DFT results

When CdS (P63mc) is measured, the ionisation energy is 7.26 eV (photoemission).
Task: estimate the PBE0@PBE result for the (10$\bar{1}$0) surface plane of wurtzite cadmium sulfide [P6$_3$mc, No. 186] (7.2 Å slab).
Answer: ionization potential (IP) 6.95 eV

When SnS2 (P-3m1) is measured, the ionisation energy is 6.44 eV (single crystal, 300 K, slight surface contamination, possible band bending, XPS).
Q: What does HSE06@PBE give for a sheet of 2H-SnS2 [P-3m1] (3 layers)?
A: The ionization potential (IP) is 7.23 eV.

Q: What does r2SCAN+D3(BJ)-ATM give for the (110) surface plane of chalcopyrite cadmium germanium arsenide (16.8 Å slab)?
A: The ionization potential (IP) is 5.19 eV.

Task: estimate the DFT-LDA result for a 2D sheet of CdI2-type platinum dioxide (4-layer-thick film).
Answer: ionization potential (IP) 7.07 eV

Q: What does DFT-LDA give for the (11$\bar{2}$0) surface plane of In$_2$Al$_3$As$_5$ [R3m, No. 160] (8.3 Å slab)?
A: The ionization potential (IP) is 5.29 eV.

Task: estimate the DFT-LDA result for the (11$\bar{2}$0) surface plane of In$_2$GaAs$_3$ [P3m1, No. 156] (8.4 Å slab).
Answer: ionization potential (IP) 5.12 eV

Q: What does PW91 give for the (110) surface of Ge [Ia-3] (7.4 Å film, hydrogen-capped)?
A: The ionization potential (IP) is 4.51 eV.

Task: estimate the HSE06@PBE result for the (110) surface plane of SnGeSe$_2$ [Cmc2$_1$, No. 36] (4.2 Å slab).
Answer: ionization potential (IP) 5.75 eV

Task: estimate the rSCAN result for a 2D sheet of CuTeBr [Fddd, No. 70] (2-layer-thick film).
Answer: ionization potential (IP) 5.36 eV

Q: What does GGA-PBE give for the (010) surface plane of Nb$_2$Se$_3$ [P2$_1$/m, No. 11] (5.2 Å slab)?
A: The ionization potential (IP) is 4.71 eV.

Task: estimate the revPBE result for a sheet of PtS2.
Answer: ionization potential (IP) 6.27 eV

As measured, CuI (F-43m) has an ionisation energy of 5.2 eV.
Task: estimate the PW91 result for the (10-10) surface of wurtzite CuI [P63mc] (3.6 Å film).
Answer: ionization potential (IP) 4.59 eV

Q: What does PBE+rVV10L give for a 2D sheet of WMo$_2$S$_4$Se$_2$?
A: The ionization potential (IP) is 5.62 eV.

Q: What does GGA-PBEsol give for a sheet of SnPt2S6?
A: The ionization potential (IP) is 6.09 eV.

Task: estimate the GGA-PBE result for the (0001) surface plane of scandium oxide (Sc$_2$O$_3$) [R$\bar{3}$c, No. 167] (9.6 Å slab).
Answer: ionization potential (IP) 8.03 eV

Q: What does HSE03 give for a 2D sheet of ZrSnS$_4$ [P2/m, No. 10] (1 layer thick)?
A: The ionization potential (IP) is 7.05 eV.

Task: estimate the HSE06@PBE result for the (11-20) surface of Zn4SSe2Te [P3m1] (4.0 Å film).
Answer: ionization potential (IP) 6.60 eV

Q: What does PW91 give for the (11$\bar{2}$0) surface plane of Mg$_2$SSe [P3m1, No. 156] (10.4 Å slab)?
A: The ionization potential (IP) is 6.34 eV.

In the lab, SiO2 (amorphous) shows an ionisation energy of 9.4 eV.
Q: What does r²SCAN give for the (010) surface of SiO2 [Pna21] (14.2 Å film)?
A: The ionization potential (IP) is 8.26 eV.

Q: What does PW91 give for the (001) surface plane of Sc$_2$AlN$_3$ [I4/mmm, No. 139] (13.1 Å slab)?
A: The ionization potential (IP) is 3.14 eV.

Task: estimate the GGA-PBE result for the (110) surface plane of HfSnS$_4$ [Imma, No. 74] (5.1 Å slab).
Answer: ionization potential (IP) 5.96 eV

Task: estimate the HSEsol result for a slab model of the (101) surface of Sc$_2$BiO$_4$Br (~7 Å thick, indexed on the ordered crystal's axes, outermost O replaced by Se).
Answer: ionization potential (IP) 6.89 eV

Q: What does GGA-PBE give for the (11-20) surface of ferroelectric LiTaO3 [R3c] (7.8 Å film)?
A: The ionization potential (IP) is 7.02 eV.

Task: estimate the r²SCAN result for the (11$\bar{2}$0) surface plane of LiAgCl$_2$ [R3m, No. 160] (8.0 Å slab).
Answer: ionization potential (IP) 6.78 eV

Task: estimate the GGA-PBE result for the (110) surface plane of half-Heusler LiMgAs (6.6 Å slab).
Answer: ionization potential (IP) 4.59 eV

Task: estimate the HSEsol result for the (010) surface plane of Sc$_4$AlN$_5$ [Immm, No. 71] (4.4 Å slab).
Answer: ionization potential (IP) 4.12 eV

Q: What does DFT-LDA give for the (010) surface plane of GaAl$_3$As$_4$ [Cm, No. 8] (6.0 Å slab)?
A: The ionization potential (IP) is 5.61 eV.

Task: estimate the GGA-PBEsol result for a slab model of the (110) surface of indium antimonide (InSb) (thickness ~9 Å, P replacing the outermost Sb atoms).
Answer: ionization potential (IP) 4.87 eV

Q: What does rSCAN give for a 2D sheet of PbTiBr$_6$ [R3, No. 146] (2-layer-thick film) (remark: doubtful)?
A: The ionization potential (IP) is 7.23 eV.

Task: estimate the PW91 result for the (11$\bar{2}$0) surface plane of PtSeTe [P3m1, No. 156] (3.9 Å slab).
Answer: ionization potential (IP) 4.28 eV

Task: estimate the PBEsol+D3(BJ) result for the (11$\bar{2}$0) surface plane of In$_2$NP [P3m1, No. 156] (3.8 Å slab).
Answer: ionization potential (IP) 5.28 eV

Task: estimate the PBE+D3 result for the (11$\bar{2}$0) surface plane of Zn$_2$SeTe [R3m, No. 160] (8.3 Å slab).
Answer: ionization potential (IP) 5.35 eV